crystal  symmetry  system  theory  remark  result  experimental value
AgMnAsO$_4$  Pnma  -  r2SCAN+U+rVV10  -  magnetic moment 0.00 μB per atom  -
La$_6$(NH$_2$)$_2$As$_5$  C2/m  -  rev-vdW-DF2  -  formation energy -1.14 eV per atom  -
Bi2TiO5  Cm  -  r²SCAN  -  formation energy -2.06 eV per atom  -
Gd2Pd2O7  Fd-3m  -  r²SCAN  -  bulk modulus 196 GPa  -
TaCu$_6$Ga$_4$Al$_2$  Immm  -  r²SCAN  -  computed band gap 0.00 eV  -
Ba$_5$Ta$_2$O$_{10}$  C2  -  r²SCAN  -  density 7.20 g/cm³; cohesive energy 6.37 eV/atom  -
HgSi2O4  F-43m  (100) surface  r²SCAN  -  surface energy 1.00 J/m²  -
Li$_4$WO$_5$  I4  -  HSE  -  computed least direct gap 4.86 eV  Li4WO5 (P-1): optical gap = 4.12 eV (powder, absorption onset in UV-Vis diffuse reflectance)
GaHfO$_3$  P$\bar{3}$1m  -  r²SCAN  -  bulk modulus 122 GPa  -
KNa$_{10}$Al$_{11}$O$_{22}$  Cm  -  r²SCAN  -  density 2.78 g/cm³; energy above competing phases 32 meV/atom; cohesive energy 5.36 eV/atom  -
TiB3O6  P63/m  -  r²SCAN  -  shear modulus 24 GPa; Young's modulus 56 GPa  -
Cs2BiInS4  P2/c  -  HSE  -  computed band gap 2.60 eV  -
Ag$_6$VCl$_8$  Fm$\bar{3}$m  -  r2SCAN+rVV10  the magnetic order is undecided  largest atomic moment 2.49 μB; magnetisation 0.00 T; lead of parallel spins over the best other order 0.0 meV per magnetic atom  -
MnAs$_2$O$_6$(0001) surface  P$\bar{3}$1m  slab: large  the study of adsorption in HSE06 (starting from r2SCAN's structures)  -  adsorption energy of H by HSE06 0.66 eV  -
Mg3Co6IrZnP6  R-3m  -  r²SCAN  -  density 6.95 g/cm³; energy above competing phases 46 meV/atom; cohesive energy 4.22 eV/atom; states at Fermi level 0.33 per eV per atom  -
Sr$_{16}$Sn$_7$PoO$_{32}$  P2/m  -  r²SCAN  -  density 5.77 g/cm³; energy above competing phases 14 meV/atom; cohesive energy 5.16 eV/atom  -